When Fe2Ni (space group P-3m1) is calculated with MACE-MPA-0 (machine-learned potential), the E_form is 0.1 eV/atom. When InCuPtSn (space group F-43m) is calculated with PBE, the E_form is 0.1 eV/atom. We ran PBEsol on CdHg3Zn2S6 (space group P3m1) and found that its E_form is -0.4 eV/atom. When SiO2 (space group C2) is calculated with PBEsol, the E_form is -2.8 eV/atom. Experimentally, SiO2 (chalcedony, P3121) has a formation enthalpy of -909.11 kJ/mol (298.15 K). When HfTiO4 (space group P-4m2) is calculated with PBEsol, the E_form is -3.2 eV/atom. Experimentally, HfTiO4 (orthorhombic alpha-PbO2 type, disordered, Pbcn) has a formation enthalpy of -2034 kJ/mol (powder, 298 K, oxide-melt solution calorimetry with tabulated oxide enthalpies). When NaSbF4 (space group R-3m) is calculated with r2SCAN+D3(BJ) (remark: doubtful: it includes the strain energy of another functional's geometry), the E_form is -2.5 eV/atom. We ran SevenNet-l3i5 (machine-learned potential) on MgCd2Hg3Se6 (space group P3m1) and found that its E_form is -0.5 eV/atom. When TaNbC2 (space group Pmma) is calculated with revPBE (remark: doubtful: it includes the strain energy of another functional's geometry), the E_form is -0.5 eV/atom. We ran PBE on Al4B4N5As3 (space group P3m1) and found that its E_form is -0.3 eV/atom. When TaNbN2 (space group Pc) is calculated with PBEsol, the E_form is -1.3 eV/atom. When YB2C2 (space group P4/mbm) is calculated with PBEsol (remark: doubtful: it includes the strain energy of another functional's geometry), the E_form is -0.5 eV/atom. When Al4SbN3 (space group Cm) is calculated with r2SCAN+D4, the E_form is -0.8 eV/atom. We ran PBE on InGaAs2 (space group Pmc2_1) and found that its E_form is -0.3 eV/atom. We ran LAK on HfSe2 (space group P21/c) (remark: doubtful: it includes the strain energy of another functional's geometry) and found that its E_form is -1.3 eV/atom. When SbGaN2 (space group P3m1) is calculated with PBEsol (remark: doubtful), the E_form is 0.2 eV/atom. When MgSiO3 (space group C2/m) is calculated with r2SCAN (remark: doubtful: it includes the strain energy of another functional's geometry), the E_form is -2.9 eV/atom. In experiments on MgSiO3 (enstatite, Pbca), the formation enthalpy is -1550 kJ/mol (298 K). When Ta2VAl9 (space group Fmmm) is calculated with PBE, the E_form is -0.3 eV/atom. We ran optB86b-vdW on delta-TaN (space group Fm-3m) (remark: doubtful: it includes the strain energy of another functional's geometry) and found that its E_form is -1.0 eV/atom. In experiments on TaN (hexagonal), the formation enthalpy is -251 kJ/mol (298 K). We ran LDA on TaW2MoSe8 (space group Pmm2) (remark: doubtful: it includes the strain energy of another functional's geometry) and found that its E_form is -0.7 eV/atom. When Sc2In3Al3N8 (space group Cmm2) is calculated with SCAN (remark: doubtful: it includes the strain energy of another functional's geometry), the E_form is -1.0 eV/atom. When Ni5AuZn6 (space group Pmmm) is calculated with PW91 (remark: doubtful: it includes the strain energy of another functional's geometry), the E_form is -0.3 eV/atom. When Zr4Fe6AlSb (space group P-3m1) (spins ferromagnetic) is calculated with LDA, the E_form is -0.4 eV/atom. When Ba2TiZrO6 (space group P4/mmm) is calculated with SCAN, the E_form is -3.6 eV/atom. When NaLiTe2 (space group P3m1) is calculated with PBE+D3(BJ)-ATM, the E_form is -0.7 eV/atom. We ran MACE-MPA-0 (machine-learned potential) on Sn3Ge4Si3 (space group Cm) and found that its E_form is 0.1 eV/atom. We ran LDA on Na2TiMoO6 (space group R3) and found that its E_form is -2.6 eV/atom. We ran rev-vdW-DF2 on B2 ScAg (space group Pm-3m) and found that its E_form is -0.3 eV/atom. Measurements on it find a formation enthalpy of -52.5 kJ/mol. When ScTaO4 (space group P-4m2) is calculated with r2SCAN, the E_form is -3.3 eV/atom. We ran PET-MAD-S 1.6 (machine-learned potential) on Ge7C (space group P3m1) and found that its E_form is 0.3 eV/atom. We ran PBEsol on InGa2AlSb4 (space group Cm) and found that its E_form is -0.1 eV/atom. When CdPbSSe (space group R3m) is calculated with SevenNet-0 (machine-learned potential), the E_form is -0.5 eV/atom. When ScAgZr2O6 (space group I-42m) is calculated with optB88-vdW (remark: doubtful: it includes the strain energy of another functional's geometry), the E_form is -3.1 eV/atom.